First-principles data

## HfO2 (space group P42/nmc), at 4 GPa
HSE06@PBE results
calculated smallest direct gap: 6.598 eV
observed: HfO2 (monoclinic, P21/c) at ambient pressure: smallest direct gap 5.61 eV (powder, 300 K, diffuse reflectance)

## CrMoN2 (space group P-3m1), +2.4% biaxial strain in the (0001) plane, other dimensions held
PBE results
remark: doubtful
mean distance to the nearest neighbour: 2.106 Å
shortest distance from N to its first shell of neighbours: 2.077 Å
longest distance from N to its first shell of neighbours: 2.194 Å

## Ba2TiSnO6 (space group P4/mmm), +2% biaxial strain in the (001) plane
MACE-MPA-0 (machine-learned potential) results
energy relative to the unstrained cell: 8.999 meV/atom
mean in-plane stress, positive in tension: 4.994 GPa

## BaSnSbCl (space group Amm2), on the lattice of PbSnSbCl
AM05 results
density of states within about 0.2 eV of the Fermi level: 0.273 states/eV per atom
mean Fermi velocity: 7.166 10⁵ m/s

## bixbyite-type aluminum(III) oxide
SevenNet-l3i5+D3(BJ) (machine-learned potential) results
volume: 9 Å³ per atom
observed: Al2O3 (R-3c): volume 8.47 Å³/atom (diffraction)

## perovskite lanthanum lutetium oxide, -1.5% uniaxial strain along [010]
PBE results
lattice constant a: 6.032 Å
lattice constant b: 8.273 Å
lattice constant c: 5.848 Å
density: 8.236 g/cm³
mean distance to the nearest neighbour: 2.237 Å
shortest distance from Lu to its first shell of neighbours: 2.202 Å

## ordered Ga0.5Al1.5O3 (space group R3), +4.5% shear strain between [1-100] and [11-20]
HSE06 results
remark: doubtful: it includes the strain energy of another functional's geometry
energy relative to the unstrained cell: 7.879 meV/atom

## wurtzite GaN (space group P63mc), -1% biaxial strain in the (0001) plane
PBEsol results
energy relative to the unstrained cell: 3.200 meV/atom
mean in-plane stress, positive in tension: -4.454 GPa